| crystal | symmetry | system | expt. | method | remark | result |
|---|---|---|---|---|---|---|
| trigonal W$_2$S$_3$Se | P3m1, No. 156 | - | - | DFT-PBE | doubtful: it includes the strain energy of another functional's geometry | formation energy from the elements -0.79 eV/atom |
| rhombohedral CaLu$_2$CrO$_6$ | R-3, No. 148 | lattice parameters set to CaLa$_2$CrO$_6$ values | - | LAK | - | magnetic moment per atom 0.20 μ_B/atom |
| trigonal CdHgZn$_2$S$_4$ | P3m1, No. 156 | - | - | MACE-MPA-0 (machine-learned potential) | - | volume 23.3 Å3/atom |
| Fe3Co3Si2 | R3m | -4.5% biaxial strain in the (0001) plane | - | DFT-PBEsol | doubtful | near-Fermi-level density of states (DOS, window half-width ≈ 0.2 eV) 0.566 states/eV per atom; spin polarisation in the vicinity of the Fermi level -22.92 % |
| hexagonal Ru$_3$Ir | P-6m2, No. 187 | - | - | DFT-PBEsol | - | calculated E$_g$ 0.00 eV |
| monoclinic In$_2$GaN$_3$ | Cc, No. 9 | - | - | revPBE | doubtful: it includes the strain energy of another functional's geometry | formation energy from the elements 0.04 eV/atom |
| orthorhombic perovskite KNbO$_3$ | - | +2% strain applied along the [100] axis | KNbO3 (orthorhombic perovskite, Amm2): a = 3.971, b = 5.693, c = 5.713 Å (ceramic, 300 K, Amm2 setting, X-ray diffraction, on the paper's own axes); unstrained KNbO3 (Amm2): density = 4.64 g/cm³ (298 K) | DFT-PBE | - | unit-cell parameter a 4.064 Å; b-axis length 5.749 Å; lattice parameter c 5.776 Å; calculated density 4.430 g cm⁻³; average nearest-neighbor distance 2.091 Å; shortest O nearest-neighbour distance 1.878 Å |
| Pd6Li6Zn2SnGe | Fmm2 | - | - | DFT-PBE | - | near-Fermi-level density of states (DOS, window half-width ≈ 0.4 eV) 0.405 states/eV per atom |
| monoclinic Lu$_3$In$_2$As$_5$ | C2/m, No. 12 | - | - | SevenNet-l3i5 (machine-learned potential) | without LO-TO splitting | highest Γ-point phonon frequency 171 cm⁻¹ |
| monoclinic Cd$_4$Zn$_2$Se$_3$Te$_3$ | Cm, No. 8 | - | - | HSE06@PBE | - | calculated E$_g$ 1.17 eV |
| tetragonal CsPbI$_2$Br | P4/mmm, No. 123 | - | - | DFT-PBEsol | - | calculated minimum vertical band gap 1.203 eV |
| rhombohedral CsLaCl$_4$ | R-3m, No. 166 | at 6 GPa | - | SevenNet-0 (machine-learned potential) | without LO-TO splitting | highest Γ-point phonon frequency 257 cm⁻¹ |
| trigonal NbSiC$_2$ | P3m1, No. 156 | - | - | PET-MAD-S 1.6 (machine-learned potential) | - | formation energy from the elements 0.01 eV/atom |
| A15 Nb3Al | Pm-3n | +1% uniaxial strain along [110] | unstrained Nb3Al (Pm-3n): density = 7.272 g/cm³ (X-ray) | DFT-PBE | doubtful: the cells may differ in a second way, such as a distortion that only some of them made, so their differences needn't come from the stated change | calculated density 7.250 g cm⁻³; average nearest-neighbor distance 2.665 Å; shortest Nb nearest-neighbour distance 2.591 Å; d$_{max}$ from Nb to its first coordination shell 3.246 Å; mean lateral strain ε$_{lat}$ -0.492 % |
| monoclinic In$_4$GaAl$_3$N$_8$ | Cm, No. 8 | - | - | SCAN | - | volume 13.0 Å3/atom |
| tetragonal MnPt$_5$Ni$_6$ | P4/mmm, No. 123 | +2% (001) biaxial strain | - | DFT-PBEsol | - | magnetic moment per atom 0.73 μ_B/atom |
| tetragonal PbBi$_2$SnO$_6$ | P4/mmm, No. 123 | - | - | DFT-PBEsol | - | near-Fermi-level density of states (DOS, window half-width ≈ 0.2 eV) 0.167 states/eV per atom |
| FeSi-type RuSi | P213 | +1.5% biaxial strain in the (001) plane, other dimensions held | unstrained RuSi (P213): band gap = 0.26 eV (electrical transport) | GW (G₀W₀@PBE) | doubtful: the step to a band edge, which was taken from another method's bands, may not hold here | calculated minimum vertical band gap 0.391 eV |
| rhombohedral HfZr$_3$CN$_3$ | R3m, No. 160 | - | - | DFT-r2SCAN | - | formation energy from the elements -1.79 eV/atom |
| tetragonal SnSrTi$_2$O$_6$ | P4/mmm, No. 123 | - | - | DFT-PBEsol | - | formation energy from the elements -2.75 eV/atom |
| Cu3Au-type TiZn$_3$ | - | - | - | optB88-vdW | - | K$_0$ 98 GPa |
| monoclinic SiGe | C2/m, No. 12 | -0.75% (100) biaxial strain | - | DFT-PBE | - | d$_{max}$ from Si to its first coordination shell 2.438 Å; strain perpendicular to the (100) plane 0.356 % |
| In3GaSe4 | - | sheet | - | HSE06@PBE | - | calculated minimum vertical band gap 2.179 eV |
| cubic Ba$_2$ZrTiO$_6$ | Fm-3m, No. 225 | +2% strain applied along the [001] axis | - | DFT (LDA) | doubtful | m$_h$* (harmonic average over directions) 1.193 mₑ |
| WS2 | P63/mmc | -1.5% uniaxial strain along [1-100] | WS2 (single layer, P63/mmc): hole mass = 0.4 m_e (monolayer, film, 110 K, ARPES) | GFN1-xTB (tight binding) | - | m$_h$* (harmonic average over directions) 0.663 mₑ; strain-induced change in total energy 2.447 meV atom⁻¹; σ (uniaxial, tension positive) -3.092 GPa |
| smithsonite (ZnCO$_3$) | - | -2.4% strain applied along the [0001] axis | unstrained ZnCO3 (R-3c): volume = 9.39 Å³/atom (diffraction) | PET-MAD-S 1.6 (machine-learned potential) | - | volume 9.2 Å3/atom |
| tetragonal CoNiAl$_2$ | P4/mmm, No. 123 | at 6 GPa | - | DFT-PBEsol | - | near-Fermi-level density of states (DOS, window half-width ≈ 0.2 eV) 0.532 states/eV per atom; Fermi-surface average of v$_F$ 3.942 10⁵ m/s |
| orthorhombic RhIrO$_4$ | Pmn2$_1$, No. 31 | +0.75% strain applied along the [100] axis | - | MACE-MPA-0 (machine-learned potential) | - | strain-induced change in total energy 0.664 meV atom⁻¹; σ (uniaxial, tension positive) 2.584 GPa |
| monoclinic Mg$_3$Hg$_3$Se$_5$S | Cm, No. 8 | +1.5% (001) biaxial strain | - | DFT-PBE | - | unit-cell parameter a 7.591 Å; b-axis length 13.15 Å; lattice parameter c 7.328 Å; calculated density 5.326 g cm⁻³; average nearest-neighbor distance 2.590 Å; shortest Mg nearest-neighbour distance 2.479 Å |
| tetragonal BiO$_2$ | I4$_1$/amd, No. 141 | - | - | DFT-PBEsol | - | near-Fermi-level density of states (DOS, window half-width ≈ 0.4 eV) 0.304 states/eV per atom; total energy relative to the CaF₂-type structure -32.30 meV atom⁻¹ |
| CoCuAl2 | P4/mmm | - | - | DFT-PBE | - | volume 12.4 Å3/atom |
| tetragonal ScInN$_2$ | P4/mmm, No. 123 | +2.25% shear deformation between [100] and [001] | - | GW (G₀W₀@PBE) | - | calculated minimum vertical band gap 1.414 eV |